First-principles data

Q: What does PET-OMAD-S+D3(BJ) (machine-learned potential) give for AlCl6Cs2Li (space group No. 225) ((111) biaxial strain, ε_∥ = +2.25%, ε_⊥ = 0) (remark: without LO-TO splitting)?
A: The top optical phonon is 337 cm-1.

Task: estimate the WC result for GeHfO8Sn2 (space group No. 65).
Answer: hole mass (harmonic mean over directions) 1.695 m_e

As measured, NO2 (Im-3) at ambient pressure has a highest zone-centre phonon of 1724 cm⁻¹ (Raman).
Q: What does PET-MAD-S 1.6+D3(BJ) (machine-learned potential) give for monoclinic NO2 (space group No. 14) (at p = 2 GPa) (remark: without LO-TO splitting)?
A: The top optical phonon is 1803 cm-1.

Q: What does r²SCAN give for MgO3Zn2 (space group No. 139) ((001) plane strained biaxially by +1.6%)?
A: The volume is 10 Å³/atom.

In the lab, HgTe (zinc blende, F-43m) shows a highest zone-centre phonon of 116 cm⁻¹ (film, 1.5 K, resonant Raman scattering).
Q: What does PET-OMAD-S+D3(BJ) (machine-learned potential) give for cubic HgTe (space group No. 216) (uniaxial strain ε = -1% along [111]) (remark: without LO-TO splitting)?
A: The top optical phonon is 122 cm-1.

Q: What does r²SCAN give for CaGa2S2Te2 (space group No. 5)?
A: The lowest optical phonon at the zone centre (negative if imaginary) is 50.06 cm⁻¹, the mean electronic relative permittivity is 5.854 and the long-wavelength refractive index (mean over directions) is 2.420.

Q: What does PET-OMAD-S (machine-learned potential) give for NbRu2Ti (space group No. 123) (+3.6% shear, axes [100] and [001])?
A: The energy relative to the unstrained cell is 4.704 meV/atom and the shear stress is 2.837 GPa.

Task: estimate the r²SCAN result for Ag4O4PbSr (space group No. 5).
Answer: static permittivity 11